DFT results

## BrCrO in Pmmn
rev-vdW-DF2 results
maximum site-projected spin moment: 2.839 μ_B

## O₆V₂Zn in C2, Hᵢ×, 36-site supercell
PBE results
remark: doubtful
maximum site-projected spin moment: 0.622 μ_B

## GdInO₆Sc₂ in P-3m1
PBE results
maximum site-projected spin moment: 6.724 μ_B

## double perovskite CrFeLa₂O₆ in R-3
PBEsol results
maximum site-projected spin moment: 3.587 μ_B

## CrSBr in Pmmn
LDA results
maximum site-projected spin moment: 2.711 μ_B
observed: ordered moment 3.09 μB (orthorhombic FeOCl-type, for Cr, 1.8 K, neutron powder diffraction)

## SSeTi, V_S× in a sheet, 36-site supercell
PBE results
maximum site-projected spin moment: 0.075 μ_B

## ClFeO₃Sr₂ in P4/nmm, (100) facet, t_film = 5.8 Å
HSEsol results
remark: not the ground state; doubtful: differences from other cells or methods may come from unequal k-meshes, smearings or other settings
maximum site-projected spin moment: 3.883 μ_B

## GeCr2SiSe6 in R3
LDA results
maximum site-projected spin moment: 2.818 μ_B

## AlFeLa₂O₆ in R-3
PW91 results
maximum site-projected spin moment: 3.883 μ_B

## Cr₂MnS₄ in I4₁/amd
LDA results
maximum site-projected spin moment: 3.764 μ_B
observed: Cr2MnS4 (Fd-3m): ordered moment 4.7 μB (for Mn, at 4.2 K, by neutron diffraction)

## Al3NO3 in R-3m, C substituting for N, 1 in 4
revTPSS results
maximum site-projected spin moment: 0.366 μ_B

## CrF₆K₂Mg in I4/mmm
LDA results
maximum site-projected spin moment: 3.947 μ_B

## As₂CrKS₇ in C2
PBE results
maximum site-projected spin moment: 2.544 μ_B

## Mg2CoO4 in Fd-3m
r²SCAN results
maximum site-projected spin moment: 3.181 μ_B

## Cs₂MnS₂ in Ibam
r²SCAN results
maximum site-projected spin moment: 4.215 μ_B

## FeO₃Sc in R32
PBE results
remark: not the ground state
maximum site-projected spin moment: 4.017 μ_B
reciprocal of the direction-averaged inverse hole effective mass: 1.606 mₑ
observed: FeO3Sc (R3c): ordered moment 3.71 μB (for Fe, 5 K, neutron powder diffraction)

## CdO₄SiZn in I2₁2₁2₁, In_Si, 1-in-4 replacement
PBE+D3 results
maximum site-projected spin moment: 0.221 μ_B

## Bi2FeAlO6 in R3
LDA results
remark: not the ground state
maximum site-projected spin moment: 4.087 μ_B

## PbFCl-type ClOPr
rSCAN results
maximum site-projected spin moment: 1.858 μ_B

## scacchite (MnCl2) in R-3m
HSEsol results
remark: not the ground state
maximum site-projected spin moment: 4.554 μ_B

## Mn3Sn in P63/mmc
PBEsol results
maximum site-projected spin moment: 1.652 μ_B
observed: ordered moment 3 μB (for Mn, by neutron diffraction)

## Br₄MnZn in P2/m, 2D form, thickness of 2 layers
LDA (VWN) results
maximum site-projected spin moment: 4.407 μ_B

## CaLaAlO4 in I4mm, neutral Ca vacancy, 35-atom cell
rSCAN results
maximum site-projected spin moment: 0.165 μ_B

## α-Cl₃Mo, 2D form, thickness of 2 layers
HSE06@PBE results
maximum site-projected spin moment: 0.779 μ_B

## rhombohedral Br₃Cr, 2D form, 1-layer-thick film
LDA results
maximum site-projected spin moment: 2.775 μ_B

## NaFeO2 in C2/m
LDA+U results
maximum site-projected spin moment: 4.176 μ_B
observed: NaFeO2 (β, Pna21): ordered moment 4.2 μB (for Fe, 290 K)

## Fe₂GeO₄ in Fd-3m
PBEsol results
maximum site-projected spin moment: 3.560 μ_B
observed: ordered moment 3 μB (for Fe, give or take 0.1, in a non-coplanar order with six propagation vectors, by neutron diffraction, on a single crystal)

## Fe in I4/mmm, Hᵢ×, 32-site supercell
PBE results
remark: doubtful
maximum site-projected spin moment: 1.712 μ_B

## Ca₂MnO₈Ti₂ in C2/m, (110) facet, t_film = 10.4 Å
r²SCAN results
maximum site-projected spin moment: 2.469 μ_B

## AuO₂Rb₃ in R-3c, V_Rb×, 24-site supercell
PBE results
maximum site-projected spin moment: 0.082 μ_B

## CrIBr2, sheet
r²SCAN results
maximum site-projected spin moment: 2.849 μ_B

## Cl₃Cr, 2D form
PW91 results
maximum site-projected spin moment: 3.006 μ_B